Formula; Space group; System; measured; Functional; Remark; Result
RbCdScN2 (rubidium cadmium scandium nitride); Pmm2, #25; K at the Rb position, 1 out of 6; -; DFT-HSE06; -; "calculated largest energy gap near the Fermi level 1.185 eV; calculated gap between the highest occupied and lowest unoccupied levels 1.185 eV"
2H-tungsten diselenide; -; neutral Vac_Se, 24-atom supercell at +0.8% (0001) epitaxial strain; undoped WSe2 (P63/mmc): band gap = 1.16 eV (single crystal, indirect, photocurrent spectroscopy); DFT-HSE06; -; "calculated largest energy gap near the Fermi level 0.966 eV; calculated gap between the highest occupied and lowest unoccupied levels 0.966 eV"
monoclinic ScSb3Se4Te2; Cm; neutral Vac_Se (next to 3 Sb and 3 Sc), 30 atoms/cell; -; PBEsol0; -; "calculated largest energy gap near the Fermi level 1.083 eV; calculated gap between the highest occupied and lowest unoccupied levels 1.083 eV"
trigonal ZnMgO2; P3m1; -; ZnMgO2 (alloy, P63mc): band gap = 4.5 eV (film); PBE0; -; "calculated largest energy gap near the Fermi level 3.971 eV; calculated gap between the highest occupied and lowest unoccupied levels 3.971 eV"
Ca3PbF8; Pm-3m; -; -; DFT-r2SCAN; -; "calculated largest energy gap near the Fermi level 5.529 eV; calculated gap between the highest occupied and lowest unoccupied levels 5.529 eV"
tetragonal zinc orthotitanate; -; Au_Zn (6-fold site), 1/8 substitution; undoped Zn2TiO4 (cubic inverse spinel, Fd-3m): optical gap = 3.44 eV (direct Tauc plot, phase assigned within multiphase powder, diffuse reflectance Tauc plot); DFT-HSE06; doubtful: the run may have ended in a false, metastable or unconverged electronic or spin state; "calculated largest energy gap near the Fermi level 1.152 eV; calculated gap between the highest occupied and lowest unoccupied levels 0.000 eV; total magnetic moment per cell 0.000 Bohr magnetons; maximum spin magnetic moment on a single atom 0.000 Bohr magnetons"
tetragonal Ga4InAs5; I-4; Be_Ga, dopant: Be, 8.33%; Ga0.8In0.2As (alloy, F-43m): band gap = 1.13 eV (film, 300 K, direct, epitaxial single crystal on (100) GaAs, n = 1e17 to 1e18 cm-3, electroreflectance); DFT-PBEsol; -; "calculated largest energy gap near the Fermi level 0.447 eV; calculated gap between the highest occupied and lowest unoccupied levels 0.000 eV"
tetragonal GaSr2SbO6; P4/mbm; -; GaSr2SbO6 (B-site ordered tetragonal double perovskite, I4/m): band gap = 3.83 eV (powder, 300 K, diffuse reflectance); HSE06@PBE; -; "calculated largest energy gap near the Fermi level 2.381 eV; calculated gap between the highest occupied and lowest unoccupied levels 2.381 eV"
O3-type sodium cobalt oxide; -; neutral Vac_O, 28 atoms/cell; -; PBE+U; -; "calculated largest energy gap near the Fermi level 1.605 eV; calculated gap between the highest occupied and lowest unoccupied levels 1.605 eV"
orthorhombic AlGa3P4; Pmm2; -; -; DFT-PBE; -; "calculated largest energy gap near the Fermi level 1.619 eV; calculated gap between the highest occupied and lowest unoccupied levels 1.619 eV"
germanium selenide (GeSe); -; nanosheet; -; DFT-HSE06; -; "calculated largest energy gap near the Fermi level 1.646 eV; calculated gap between the highest occupied and lowest unoccupied levels 1.646 eV"
monoclinic GeSi2O6; C2; N_O (site 3 of 3), dopant: N, 16.7%; -; HSE06@PBE; doubtful; calculated largest energy gap near the Fermi level 2.655 eV
tetragonal Al4PSbAs2; I-4; -; -; HSEsol; -; "calculated largest energy gap near the Fermi level 1.653 eV; calculated gap between the highest occupied and lowest unoccupied levels 1.653 eV"
K2BrCl; P4/mmm; -; -; HSE06@PBE; -; "calculated largest energy gap near the Fermi level 5.508 eV; calculated gap between the highest occupied and lowest unoccupied levels 5.508 eV"
Bi3InS3Se3; Cm; P substituting for Se (next to 6 Bi), 1 in 9; -; DFT (LDA); -; "calculated largest energy gap near the Fermi level 0.482 eV; calculated gap between the highest occupied and lowest unoccupied levels 0.000 eV"
tetragonal Th2SiGeO8; I-4m2; -; -; HSE03; -; "calculated largest energy gap near the Fermi level 6.043 eV; calculated gap between the highest occupied and lowest unoccupied levels 6.043 eV"
Al3As2Sb; I-4m2; neutral As vacancy, 54-atom cell; -; PBE+D3(BJ); -; "calculated largest energy gap near the Fermi level 0.295 eV; calculated gap between the highest occupied and lowest unoccupied levels 0.000 eV"
trigonal Ga2SeS; P3m1; Te_S (site 1 of 2), 1/8 substitution; -; r2SCAN+D3(BJ); -; "calculated largest energy gap near the Fermi level 1.455 eV; calculated gap between the highest occupied and lowest unoccupied levels 1.455 eV"
tetragonal In4Sb2AsP; P-42m; neutral P_Sb, 32 atoms/cell; -; PBE0; -; "calculated largest energy gap near the Fermi level 0.977 eV; calculated gap between the highest occupied and lowest unoccupied levels 0.977 eV"
LiZnPS4; I-4; -; band gap = 3.38 eV (powder, optical gap); mBJ; -; "calculated largest energy gap near the Fermi level 3.735 eV; calculated gap between the highest occupied and lowest unoccupied levels 3.735 eV"
monoclinic InScSi2O7; C2; Ga_Si, 1/6 substitution; -; DFT-HSE06; -; "calculated largest energy gap near the Fermi level 3.774 eV; calculated gap between the highest occupied and lowest unoccupied levels 1.511 eV; total magnetic moment per cell 1 Bohr magnetons; maximum spin magnetic moment on a single atom 0.377 Bohr magnetons"
trigonal Cd2MgO3; P-3m1; -; -; revPBE+D3(BJ); -; "calculated largest energy gap near the Fermi level 0.633 eV; calculated gap between the highest occupied and lowest unoccupied levels 0.633 eV"
4H-zinc sulfide; -; -; band gap = 3.85 eV (4H); HSE03; -; "calculated largest energy gap near the Fermi level 3.310 eV; calculated gap between the highest occupied and lowest unoccupied levels 3.310 eV"
rhombohedral thallium arsenic selenide (Tl3AsSe3); R3m; -; band gap = 1.3 eV; HSE06@PBE; -; "calculated largest energy gap near the Fermi level 1.303 eV; calculated gap between the highest occupied and lowest unoccupied levels 1.303 eV"
monoclinic Al4Ga2PAs5; Cm; neutral Vac_Al (site 4 of 4), 36 atoms/cell; -; DFT-r2SCAN; -; "calculated largest energy gap near the Fermi level 1.365 eV; calculated gap between the highest occupied and lowest unoccupied levels 0.000 eV"
monoclinic Y4AsO4Cl; P2/m; -; -; DFT-r2SCAN; -; "calculated largest energy gap near the Fermi level 1.250 eV; calculated gap between the highest occupied and lowest unoccupied levels 1.250 eV"
ScAl2N3; P3m1; -; -; DFT-PBEsol; -; "calculated largest energy gap near the Fermi level 2.843 eV; calculated gap between the highest occupied and lowest unoccupied levels 2.843 eV"
rhombohedral LaCsS2; R-3m; neutral Vac_Cs, biaxially strained by +2% in the (0001) plane (ordered-cell indices), supercell of 28 atoms; -; DFT-r2SCAN; -; "calculated largest energy gap near the Fermi level 2.992 eV; calculated gap between the highest occupied and lowest unoccupied levels 0.000 eV"
vacancy-ordered double perovskite rubidium hexabromostannate; -; Ba_Rb, 1/8 substitution; -; DFT-PBEsol; -; "calculated largest energy gap near the Fermi level 1.947 eV; calculated gap between the highest occupied and lowest unoccupied levels 0.000 eV"
CuAu-ordered GaAlN2; P-4m2; neutral Ga-on-Al antisite, 32-atom cell; -; DFT-r2SCAN; -; "calculated largest energy gap near the Fermi level 3.242 eV; calculated gap between the highest occupied and lowest unoccupied levels 3.242 eV"
monoclinic Al2GeSiO7; Cm; F_O (site 5 of 5), dopant: F, 14.3%; -; HSE06@PBE; -; "calculated largest energy gap near the Fermi level 3.221 eV; calculated gap between the highest occupied and lowest unoccupied levels 1.632 eV; total magnetic moment per cell 1 Bohr magnetons"
CuInS2; P63/mmc; neutral S vacancy, 32-atom cell; undoped CuInS2 (chalcopyrite, I-42d): band gap = 1.53 eV (300 K); HSEsol; -; "calculated largest energy gap near the Fermi level 1.548 eV; calculated gap between the highest occupied and lowest unoccupied levels 1.548 eV"